DFT results

HSE06 gives alpha-SrCN₂ a calculated smallest direct gap of 5.48 eV and a calculated band gap including spin-orbit coupling of 4.84 eV.

HSE06 gives CuHg2InS4 in Pmn21 a calculated smallest direct gap of 0.72 eV and a calculated band gap including spin-orbit coupling of 0.72 eV.

HSE06 predicts that Ag₂BeGeS₄ in I4̄, No. 82 has a calculated smallest direct gap of 2.69 eV.

r2SCAN gives Li₅InSe₄ (lithium indium selenide) in P2₁/m, No. 11 a calculated smallest direct gap of 2.37 eV.

HSE06 predicts that Y₂MgTe₄ (yttrium magnesium telluride) in R3̄m, No. 166 has a calculated smallest direct gap of 2.56 eV and a calculated band gap including spin-orbit coupling of 1.57 eV.

HSE06 predicts that InAsTe₃ in P2₁/c, No. 14 has a calculated smallest direct gap of 1.38 eV, a calculated band gap including spin-orbit coupling of 1.16 eV, a crystal density of 5.18 g/cm3 and an energy above the convex hull of competing phases of 133 meV per atom.

r2SCAN gives InVO₄ (indium vanadium oxide) in P1̄, No. 2 a calculated smallest direct gap of 2.68 eV.

HSE06 predicts that SrSn₂O₃ (strontium tin oxide) in Pcca, No. 54 has a calculated smallest direct gap of 2.99 eV.

HSE06 predicts that GaAsSe3 in Cmc21 has a calculated smallest direct gap of 1.70 eV and a calculated band gap including spin-orbit coupling of 0.82 eV.

HSE06 predicts that Ba3MoN4 in Pbca has a calculated smallest direct gap of 2.80 eV.

In experiments on AgAlTe2 (I-42d), the band gap is 2.27 eV (chalcopyrite, direct) and the band gap is 2.27 eV (chalcopyrite, 300 K). HSE06+D3 predicts that chalcopyrite AgAlTe₂ has a calculated smallest direct gap of 2.31 eV, a calculated band gap including spin-orbit coupling of 2.11 eV, a crystal density of 5.54 g/cm3 and an energy above the convex hull of competing phases of -28 meV per atom.

HSE06 gives AuPO₄ in C2/c, No. 15 a calculated smallest direct gap of 3.66 eV and a calculated band gap including spin-orbit coupling of 3.72 eV.

HSE06 gives BiSbOS2 in P4/nmm a calculated smallest direct gap of 0.48 eV.

HSE06 gives Mg5CdS6 in C2/m a calculated smallest direct gap of 3.09 eV.

HSE06 predicts that Hg₂ZnSe₃ (mercury zinc selenide) in Cc, No. 9 has a calculated smallest direct gap of 0.57 eV and a calculated band gap including spin-orbit coupling of 0.46 eV.

Experiment gives GaO(OH) (α, orthorhombic, Pnma) an optical gap of 5.27 eV (direct allowed, sol-gel film on quartz annealed at 300 C, UV-VIS absorption). HSE06 predicts that beta-GaO(OH) has a calculated smallest direct gap of 5.21 eV and a calculated band gap including spin-orbit coupling of 5.21 eV.

HSE06 gives YAgTe₂ (yttrium silver telluride) in P4̄2₁m, No. 113 a calculated smallest direct gap of 1.49 eV and a calculated band gap including spin-orbit coupling of 1.41 eV.

HSE06 gives luzonite-type In₀.₂₅Ga₀.₇₅P a calculated smallest direct gap of 2.08 eV and a calculated band gap including spin-orbit coupling of 2.05 eV.

r2SCAN+U predicts that fresnoite-type Rb₂V₃O₈ has a calculated smallest direct gap of 1.73 eV and a calculated band gap including spin-orbit coupling of 1.73 eV.

When Ba2In2O5 (Ima2) is measured, the optical gap is 2.94 eV (at an unstated temperature, by diffuse reflectance spectroscopy, on a polycrystal). HSE06 gives Ba₂In₂O₅ (barium indium oxide) in Ima2, No. 46 a calculated smallest direct gap of 2.19 eV.

HSE06+D3 gives Pb3SnTe4 in P4/mmm a calculated smallest direct gap of 0.51 eV, a calculated band gap including spin-orbit coupling of 0.00 eV, a crystal density of 8.11 g/cm3 and an energy above the convex hull of competing phases of 6 meV per atom.

HSE06 predicts that ordered CuInTe₁.₅S₀.₅ in C2, No. 5 has a calculated smallest direct gap of 0.99 eV and a calculated band gap including spin-orbit coupling of 0.82 eV.

r2SCAN+rVV10 gives SrSn₃S₄ (strontium tin sulfide) in Pm, No. 6 a calculated smallest direct gap of 0.93 eV.

HSE06 predicts that TbSb₃Te₆ in P2₁/m, No. 11 (remark: 4f levels left out) has a calculated smallest direct gap of 0.79 eV.

As measured, TlBiS2 (R-3m) has a band gap of 0.4 eV. HSE06 gives TlBiS₂ (thallium bismuth sulfide) in R3̄m, No. 166 a calculated smallest direct gap of 0.83 eV and a calculated band gap including spin-orbit coupling of 0.26 eV.

As measured, Fe2O3 (R-3c) has a smallest direct gap of 2.58 eV (corundum, photoelectrochemical spectral response). r2SCAN+U predicts that alpha-Fe₂O₃ has a calculated smallest direct gap of 2.46 eV.

When ZrV2O7 (Pa-3) is measured, the optical gap is 2.05 eV (ceramic, 298 K, UV-vis absorption). r2SCAN+U gives cubic ZrV₂O₇ in Pa3̄, No. 205 a calculated smallest direct gap of 3.04 eV and a calculated band gap including spin-orbit coupling of 3.01 eV.

Measurements on Cu2HgGeTe4 (I-42m) find a density of 6.743 g/cm³ (tetragonal, calculated from X-ray cell). HSEsol predicts that stannite-type Cu₂HgGeTe₄ has a calculated smallest direct gap of 0.44 eV, a crystal density of 6.81 g/cm3 and an energy above the convex hull of competing phases of -14 meV per atom.

HSE06 predicts that SrGa₄O₇ (strontium gallium oxide) in C2/c, No. 15 has a calculated smallest direct gap of 4.34 eV and a calculated band gap including spin-orbit coupling of 4.34 eV.

HSE06 predicts that thortveitite-type In₂Si₂O₇ has a calculated smallest direct gap of 4.78 eV and a calculated band gap including spin-orbit coupling of 4.71 eV.

r2SCAN gives Li2BeSiO4 in C2221 a calculated smallest direct gap of 6.58 eV.

HSE06 gives In2SnSe in I-42d a calculated smallest direct gap of 0.12 eV.